KAuTe [Pmma, No. 51]
functional: BEEF-vdW
calculated least direct gap: 1.46 eV

BaMg₂F₆ [Fm-3m, No. 225]
functional: HSE06 hybrid DFT
calculated least direct gap: 9.72 eV

Ba₂CdH₆ [Fm-3m, No. 225]
functional: DFT-LDA
calculated least direct gap: 1.40 eV

KMgH2F [P4/mmm]
functional: HSE06 hybrid DFT
calculated least direct gap: 4.92 eV

Sr₃Ga₂As₄ [C2/c, No. 15]
functional: HSE06 hybrid DFT
calculated least direct gap: 1.46 eV

CsBaBi [P4/nmm]
functional: HSE06 hybrid DFT
calculated least direct gap: 1.16 eV

SrZrN₂ [P4/nmm, No. 129]
functional: HSE06 hybrid DFT
calculated least direct gap: 2.31 eV

AcTaO4 [Cmc21]
functional: HSE06 hybrid DFT
calculated least direct gap: 4.84 eV

NaInAl₂Te₄ [I422, No. 97]
functional: HSE06 hybrid DFT
calculated least direct gap: 2.38 eV

CuAuCl₂ [C2/c, No. 15]
functional: HSE06 hybrid DFT
calculated least direct gap: 2.49 eV

Ca₃SnO [P6₃/mmc, No. 194]
functional: HSE06 hybrid DFT
calculated least direct gap: 0.80 eV
density: 3.70 g/cm³
energy above competing phases: 9 meV/atom

SrMg₂Se₃ [Cmc2₁, No. 36]
functional: HSE06 hybrid DFT
calculated least direct gap: 3.27 eV

Na₂HgSiS₄ [I-4, No. 82]
functional: HSE06 hybrid DFT
calculated least direct gap: 3.52 eV

B2 lithium chloride
functional: HSE06 hybrid DFT
calculated least direct gap: 6.39 eV
lab value: LiCl (rock salt, Fm-3m): band gap = 9.4 eV (mostly low-temperature values)

lithium tetrabromoaluminate [Cmcm, No. 63]
functional: HSE06 hybrid DFT
calculated least direct gap: 5.10 eV

AuSiP [P-6m2, No. 187]
functional: optB86b-vdW
calculated least direct gap: 1.03 eV

Y₂CF₂ [P-3m1, No. 164]
functional: HSE06 hybrid DFT
calculated least direct gap: 2.15 eV

BaEr₂Si₃O₁₀ [P2₁/m, No. 11]
functional: HSE06 hybrid DFT
remark: 4f levels left out
calculated least direct gap: 6.64 eV

InAlTe₃ [Cc, No. 9]
functional: HSE06 hybrid DFT
calculated least direct gap: 1.63 eV
calculated band gap with spin-orbit coupling: 1.46 eV

LiBa₂Mg₂Sb₃ [P6₃/mmc, No. 194]
functional: r²SCAN+rVV10
calculated least direct gap: 1.64 eV

strontianite (strontium carbonate) [Pnma, No. 62]
functional: HSE06 hybrid DFT
calculated least direct gap: 6.47 eV

K₂NaLuCl₆ [Fm-3m, No. 225]
functional: HSE06 hybrid DFT
calculated least direct gap: 6.32 eV

CuBe₂InTe₄ [I-42m, No. 121]
functional: HSE06 hybrid DFT
calculated least direct gap: 2.05 eV

NaBiS2 [P4/nmm]
functional: HSE06 hybrid DFT
calculated least direct gap: 1.20 eV
lab value: NaBiS2 (alloy, Fm-3m): band gap = 1.4 eV (nanostructure, optical absorption)

rubidium dititanate [C2/m, No. 12]
functional: HSE06 hybrid DFT
calculated least direct gap: 5.15 eV

Ba(N3)I [I4/mmm]
functional: HSE06 hybrid DFT
calculated least direct gap: 4.74 eV

KMgHF₂ [Pmma, No. 51]
functional: HSE06 hybrid DFT
calculated least direct gap: 6.16 eV

Pb₄OSe₃ [P2₁/m, No. 11]
functional: HSE06 hybrid DFT
calculated least direct gap: 1.02 eV

Ba2HfTiO6 [Fm-3m]
functional: HSE06 hybrid DFT
calculated least direct gap: 4.03 eV
density: 7.34 g/cm³
energy above competing phases: 5 meV/atom

CuBSeS [Cc]
functional: HSE06 hybrid DFT
calculated least direct gap: 2.37 eV

CsTi2(PO3F)2(PO4)F2 [P2/c]
functional: HSE06 hybrid DFT
calculated least direct gap: 4.66 eV

ZnSe₂O₄ [P2₁/c, No. 14]
functional: HSE06 hybrid DFT
calculated least direct gap: 2.25 eV